Cs3LuH6 [I4/m] | DFT-HSE06 | volume 24.1 Å^3/atom
NaSnP [R3m] | r2SCAN+rVV10 | volume 25.3 Å^3/atom
NaNi3O6 [C2/m] | r2SCAN+U+rVV10 | volume 11.2 Å^3/atom
ScZn2 [P6/mmm] | DFT-r2SCAN | volume 17.1 Å^3/atom
Th4TiN5 [Pmmn] | DFT-r2SCAN | volume 15.8 Å^3/atom
AgV2O6 [C2/c] | r2SCAN+U | volume 14.7 Å^3/atom
HgZn15Si16N32 [P1] | r2SCANh | volume 10.3 Å^3/atom
Cu15TaNb4S20 [P-4] | DFT-r2SCAN | volume 20.6 Å^3/atom
La2RhZn [P2_1/m] | DFT-r2SCAN | volume 25.9 Å^3/atom
PrRhS3 [Pnma] | DFT-r2SCAN | volume 19.3 Å^3/atom
MgNiIr4Zn2 [Pmm2] | DFT-r2SCAN | volume 13.8 Å^3/atom
Ni2TiSi2O8 [P2_1/c] | r2SCAN+U | volume 10.8 Å^3/atom
Cd2SnGeN4 [I-42m] | r2SCAN+rVV10 | volume 14.1 Å^3/atom
Sc4Pt7Si2 [Pbam] | DFT-r2SCAN | volume 16.2 Å^3/atom
InBO3 [P-62c] | DFT-r2SCAN | volume 10.8 Å^3/atom [lab value: InBO3 (R-3c): volume = 10.36 Å³/atom (296 K, diffraction)]
In8Ga6AlMoF32 [P-1] | DFT-r2SCAN | volume 15.4 Å^3/atom
Ga15SbAs16 [I-43m] | DFT-r2SCAN | volume 23.4 Å^3/atom
Mn2AlSiAs4 [I-4] | DFT-r2SCAN | volume 23.0 Å^3/atom
MoAlSi [C2] | DFT-r2SCAN | volume 14.2 Å^3/atom
Li2AgAuO2 [Fmmm] | HSEsol | volume 12.9 Å^3/atom
LaNi2H6 [P6/mmm] | DFT-r2SCAN | volume 8.4 Å^3/atom
NaCrF6 [P-1] | r2SCAN+U+rVV10 | volume 12.8 Å^3/atom
TaIn [P4/nmm] | DFT-r2SCAN | volume 20.4 Å^3/atom
CdIn10GeTe12Se6 [P1] | r2SCAN+rVV10 | volume 33.5 Å^3/atom
Ra2Pa2O7 [Cmcm] | DFT-r2SCAN | volume 19.0 Å^3/atom
1T-ZrS2 | r2SCAN+D4 | volume 23.2 Å^3/atom
In2Nb4N3 [P-6m2] | DFT-r2SCAN | volume 14.2 Å^3/atom
HfCo2 [P6_3/mmc] | DFT-r2SCAN | volume 13.6 Å^3/atom [lab value: HfCo2 (Fd-3m): volume = 13.68 Å³/atom (diffraction)]
Ca5Cu2Ga2As4S2 [P6_3mc] | r2SCAN+rVV10 | volume 21.6 Å^3/atom
Cd2In2Se5 [C2] | r2SCAN+rVV10 | volume 28.5 Å^3/atom
MnCoNiGa [I-4m2] | DFT-r2SCAN | volume 12.1 Å^3/atom
WB2 [R-3m] | DFT-PBEsol | volume 9.2 Å^3/atom [lab value: WB2 (P6/mmm): volume = 8.03 Å³/atom (diffraction)]